According to PW91, Pt2Si (space group P-62m) (+2.4% biaxial strain in the (0001) plane, other dimensions held) has a DOS within ~0.2 eV of E<sub>F</sub> of 0.196 states/eV per atom, an energy relative to the unstrained structure of 19.20 meV atom⁻¹ and a half-trace of the in-plane stress tensor (compression negative) of 8.090 GPa.

When Fe0.5Co0.5 (alloy) is measured, the ordered moment is 2.9 μB (for Fe, neutron diffraction). At the PBE level, FeCo (space group R-3m, rhombohedral) (CuPt-type starting geometry) shows a DOS within ~0.2 eV of E<sub>F</sub> of 1.090 states/eV per atom, a mean magnitude of the group velocity on the Fermi surface of 2.888 10⁵ m/s, a spin polarisation of the electronic states near the Fermi level of -63.95 %, a largest single-site spin moment (m<sub>max</sub>) of 2.488 μ_B and an E − E(R-3m) of -7.58 meV atom⁻¹.

Experiment gives SiC (R3m) a volume of 10.33 Å³/atom (diffraction). According to GFN1-xTB (tight binding), SiC (space group P-3m1) (remark: doubtful: it relaxed to a cell whose proportions differ from the given one's by over 8%) has a cell volume per atom of 11.8 Å³/atom.

At the PBE level, marcasite FeS<sub>2</sub> (+3% equibiaxial strain in (001), other strain components zero) shows a theoretical energy band gap of 0.65 eV.

According to r²SCAN, GaScO<sub>3</sub> (space group Pnma, orthorhombic) has a unit-cell edge length a of 5.353 Å, a b lattice parameter of 7.488 Å, a c of 5.031 Å, a ρ of 5.358 g/cm3 and a nearest-neighbor distance averaged over all atoms of 1.987 Å.

At the PBE+D3(BJ) level, AsSbSTe<sub>2</sub> (space group R3m, rhombohedral) shows an E<sub>form</sub> of -0.07 eV/atom.

At the LDA level, TiNbO<sub>4</sub> (space group P4/mmm, tetragonal) (+0.8% strain applied along the [001] axis) shows a DOS within ~0.2 eV of E<sub>F</sub> of 0.709 states/eV per atom, a spin polarisation of the electronic states near the Fermi level of 67.68 % and a largest single-site spin moment (m<sub>max</sub>) of 0.440 μ_B.

Experiment gives unstrained Cs3ZnCl5 (I4/mcm) a volume of 34.39 Å³/atom (292 K, diffraction). At the PBEsol level, Cs3ZnCl5 (space group I4/mcm) (+1% uniaxial strain along [100]) shows a cell volume per atom of 33.4 Å³/atom.

As measured, unstrained NdS (Fm-3m) has a volume of 22.92 Å³/atom (diffraction). At the PBE level, NaCl-type NdS ((001) in-plane biaxial strain of -1%) shows a cell volume per atom of 23.7 Å³/atom.

According to PBE, SnSiGe2 (space group P3m1) has an E<sub>form</sub> of 0.10 eV/atom.

At the PET-OMat-S (machine-learned potential) level, B2 AgLi (-1% strain applied along the [110] axis) shows an energy relative to the unstrained structure of 0.136 meV atom⁻¹ and a σ<sub>uniaxial</sub> (tensile > 0) of -0.232 GPa.

In the lab, AlNi2Ti (phase not stated) shows a Young's modulus of 262.3 GPa (reaction phase in brazed joint, nanoindentation). According to RPBE, Heusler AlNi<sub>2</sub>Ti has a DOS within ~0.2 eV of E<sub>F</sub> of 0.898 states/eV per atom, a mean magnitude of the group velocity on the Fermi surface of 2.800 10⁵ m/s, a G<sub>H</sub> of 62.50 GPa, a VRH Young's modulus of 164.8 GPa, an elastic stiffness constant C<sub>11</sub> of 201.8 GPa and an elastic stiffness constant C<sub>12</sub> of 126.5 GPa.